| Crystal | Symmetry | System | lab value | Functional | Remark | Result |
|---|---|---|---|---|---|---|
| rhombohedral KNbO3 | R3m | -3% biaxial strain in the (11-20) plane | unstrained KNbO3 (P4mm): volume = 12.98 Å³/atom (diffraction) | WC | - | V/N 12.3 Å3/atom |
| VNi2Al | P4/mmm, No. 123 | +2% biaxial (001) strain at constant perpendicular cell length | - | DFT-PBEsol | - | density of electronic states g(E) within roughly 0.2 eV on either side of the Fermi level 0.982 states/eV per atom; mean magnitude of the group velocity on the Fermi surface 3.137 10⁵ m/s; strain-induced change in total energy 11.26 meV/atom; half-trace of the in-plane stress tensor (compression negative) 7.349 GPa |
| delta′-dititanium nitride | - | [001] axis strained uniaxially by +1.2% | unstrained Ti2N (I41/amd): volume = 12.58 Å³/atom (diffraction) | DFT-r2SCAN | - | V/N 12.7 Å3/atom |
| ScAlBr6 | Fm-3m, No. 225 | cell parameters taken from ScGaBr6 | - | PBEsol+SOC | - | conduction-band effective mass 0.49 mₑ |
| Ti2Au2AlTl | P-4m2, No. 115 | - | - | DFT-HSE06 | - | a-axis lattice constant 4.372 Å; lattice parameter c 6.208 Å; density ρ 10.09 g/cm³; average nearest-neighbor distance ⟨d_NN⟩ 2.658 Å |
| PbBeZn2Se4 | P3m1, No. 156 | - | - | PET-OMat-S+D3(BJ) (machine-learned potential) | - | ΔH_f -0.51 eV per atom |
| Sr3ZrTi2O9 | P-3m1 | - | - | DFT-r2SCAN | - | hole eff. mass (directional harmonic avg.) 1.195 mₑ |
| Hf2SnGeO8 | I-4m2 | +2.25% shear strain between [110] and [001] | - | vdW-DF2 | - | conduction-band effective mass 0.44 mₑ |
| AgHg2GaS4 | I-42m | - | - | DFT-PBEsol | - | elastic stiffness constant C44 24.68 GPa; Poisson's ratio ν_H in the Hill approximation 0.376; polycrystalline longitudinal sound velocity 3.783 km/s; isotropic aggregate V_S 1.688 km/s; Debye characteristic temperature from elastic data 198.4 K |
| Mn3Co2PtCu2 | Fmm2, No. 42 | - | - | DFT-PBEsol | doubtful | magnetization M 0.00 μB per atom |
| MnFeCu2Te4 | P-42m, No. 111 | - | - | DFT-r2SCAN | - | V/N 25.7 Å3/atom |
| XeC2O4F2 | C2/m, No. 12 | 0.5 GPa | - | rVV10 | - | a-axis lattice constant 6.204 Å; lattice constant b 9.893 Å; lattice parameter c 4.741 Å; density ρ 2.939 g/cm³; average nearest-neighbor distance ⟨d_NN⟩ 1.467 Å; shortest F nearest-neighbour distance 2.057 Å |
| Ti5TaSb2 | P-4m2, No. 115 | ε = +2% along [001], all other strain components zero | - | v2-sregTM | doubtful: the average over energy may be far from the value at the Fermi level itself, and can even change the other way | density of electronic states g(E) within roughly 0.2 eV on either side of the Fermi level 1.572 states/eV per atom |
| La3Ni4Ga2 | C2/m | - | - | DFT-PBEsol | - | density of electronic states g(E) within roughly 0.2 eV on either side of the Fermi level 0.787 states/eV per atom |
| AuAg6 | R-3m, No. 166 | 7.5 GPa | - | DFT (LDA) | - | density of electronic states g(E) within roughly 0.2 eV on either side of the Fermi level 0.267 states/eV per atom |
| CeBiTe | P4/nmm, No. 129 | -4.5% biaxial (100) strain at constant perpendicular cell length | - | BEEF-vdW | - | density of electronic states g(E) within roughly 0.2 eV on either side of the Fermi level 2.027 states/eV per atom; spin polarization near the Fermi level 84.40 %; maximum local spin moment 0.767 μ_B |